Simulation summary

Formula & Symmetry & System & experiment & Functional & Volume [A^3/atom] \\
\hline
monoclinic RuRh & P2/m & +0.75% isotropic strain within the (010) plane & - & PBE & 14 \\
monoclinic InSb₃Se₂Te₄ & Pm & - & - & PBE+D3(BJ) & 29 \\
trigonal CuNiSe₂ & P3m1 & - & - & PBEsol & 19 \\
Sn2HfTiO6 & Pmm2 & - & - & PBE & 14 \\
2H-tin disulfide & P-3m1 & - & - & rVV10 & 24 \\
fcc rhodium & - & 10 GPa & Rh (Fm-3m) at ambient pressure: volume = 13.75 Å³/atom (diffraction) & r2SCAN & 13 \\
hexagonal MoReS₂Se₂ & P-6m2 & - & - & PBE+D3(BJ) & 19 \\
rhombohedral ordered NaTa₀.₅Nb₀.₅O₃ & R-3 & - & - & PBEsol & 12 \\
cubic La₃CoBr₃ & Pm-3m & - & - & PBE & 31 \\
B2 FeRh & Pm-3m & - & volume = 13.41 Å³/atom (diffraction) & PBEsol & 13 \\
monoclinic NaMgHBr₂ & P2/m & - & - & PBE+D3(BJ) & 21 \\
orthorhombic TiMoVN₃ & Imm2 & 9 GPa & - & LDA & 9 \\
tetragonal Na₂LiInP₂ & P-4m2 & - & - & PBE & 21 \\
cubic Ba₂TiNbO₆ & Fm-3m & - & - & PBE & 14 \\
InSb & P4/mmm & - & InSb (F-43m): volume = 34.12 Å³/atom (diffraction) & PBEsol & 27 \\
cubic aluminum phosphide & - & - & - & RPBE+D3 & 21 \\